Computed values

When ThGa<sub>12</sub> in Fm-3m is calculated with PET-OMat-S (machine-learned potential), the volume is 23.1 Å³/atom.
In experiments on Y2O3 (Ia-3), the volume is 15.07 Å³/atom (298 K, diffraction). When A-type Y2O3 in P-3m1 is calculated with PBEsol, the volume is 13.2 Å³/atom.
When KNi<sub>2</sub>PBr in I4mm (under an applied pressure of 2 GPa) is calculated with WC, the volume is 18.4 Å³/atom.
When Sc5Al3N8 in P-6m2 (P-6m2 order with 75% unlike pairs) is calculated with PET-MAD-S 1.6 (machine-learned potential), the volume is 12.1 Å³/atom.
When InGaPAs in P3m1 is calculated with MACE-MPA-0 (machine-learned potential), the volume is 25.3 Å³/atom.
When W<sub>2</sub>Mo<sub>2</sub>Se<sub>7</sub>Te in Pm is calculated with rev-vdW-DF2, the volume is 21.2 Å³/atom.
When sodium auride (NaAu) in Fd-3m is calculated with PBE, the volume is 20.5 Å³/atom.
We ran PBE on ReMoO6 in P4212 and found that its volume is 13.5 Å³/atom.